Calculated properties

Formula	Symmetry	Theory	Average volume per atom [Å3/atom]	measured
tetragonal Ag9Cu	P4/m, no. 83	r²SCAN	17	-
monoclinic Co2Sb2TeS	P2_1, no. 4	r²SCAN	19	-
monoclinic In2Se3S2	Cm, no. 8	SevenNet-l3i5+D3(BJ) (machine-learned potential)	26	-
CrB-type VB	Cmcm, no. 63	LDA	9	volume = 9.16 Å³/atom (295 K, diffraction)
rhombohedral CaCu2Al	R-3m, no. 166	r²SCAN	19	-
monoclinic GaAlAsSb	Cm, no. 8	r2SCAN+D3(BJ)	20	-
monoclinic Mg2Sc2MnS6	C2/m, no. 12	r²SCAN	19	-
AgAuCu4Ga2Te8	Imm2	MACE-MPA-0 (machine-learned potential)	29	-
In5N4P	R3m	r²SCAN	17	-
monoclinic C2SiGe5	Pm, no. 6	PBEsol	17	-
orthorhombic HfPTe	Immm, no. 71	PBEsol	22	-
monoclinic AgCuAuI4	C2, no. 5	PBEsol	31	-
monoclinic Cu3Pd5Sn3	Cm, no. 8	r2SCAN+rVV10	15	-
In4AsP3S4	Cm	PBEsol	20	-
cubic K2SBr6	Fm-3m, no. 225	PET-MAD-S 1.6+D3(BJ) (machine-learned potential)	29	-
cubic Nb3Mo5	Im-3m, no. 229	PET-OMAD-S (machine-learned potential)	16	-
SrIn2Ge2O8	P-3	r²SCAN	17	-
hexagonal ScNbN2	P6_3/mmc, no. 194	MACE-MPA-0 (machine-learned potential)	11	-
IrPt3B8	Fmm2	PET-OMAD-S (machine-learned potential)	10	-
tetragonal BaCa3Sb2O	I4mm, no. 107	HSE06	29	-
MgSi2O5	Cmcm	r2SCAN+D3(BJ)-ATM	9	-
orthorhombic PbCd4SeTe4	Fmmm, no. 69	PET-MAD-S 1.6 (machine-learned potential)	28	-
orthorhombic HfMoO4	Cmmm, no. 65	PBEsol	12	-
monoclinic Pt4Au	C2/m, no. 12	PBEsol	15	-
MgAlGaSe2Te2	C2	LDA	28	-
tetragonal Ti8MoWRh6	I4/mmm, no. 139	PET-MAD-S 1.6 (machine-learned potential)	15	-
tetragonal MgHfPt2Sb2	I-42d, no. 122	r²SCAN	21	-
monoclinic Ir4Al3Sn3	P2/m, no. 10	r2SCAN+rVV10	17	-
delta-Y4Zr3O12	-	PBEsol	13	-
tetragonal MoCo3Al2	P4/mmm, no. 123	r²SCAN	12	-
tetragonal Sr3BeN2O	P4/mmm, no. 123	HSE06	17	-
monoclinic NdSc3O8	Cm, no. 8	PBEsol	11	-